Formula, Symmetry, Functional, V_0 (RPA) [Å³ per atom], experimental value
rhombohedral Li₂MgPt₃O₈, R3̄m, the RPA on the volume (on PBEsol's orbitals), 11.34, -
cubic Ba₂ZrGeO₆, Fm3̄m, the RPA on the volume (on PBEsol's orbitals), 13.18, -
orthorhombic NaVN₂, Cmce, the RPA on the volume (on PBEsol's orbitals), 14.58, -
wurtzite-derived Mg₂SbN₃, -, the RPA on the volume (on PBEsol's orbitals), 13.55, -
monoclinic NaGeSbO₅, C2/c, the RPA on the volume (on PBEsol's orbitals), 12.28, volume 12.21 Å³/atom (diffraction)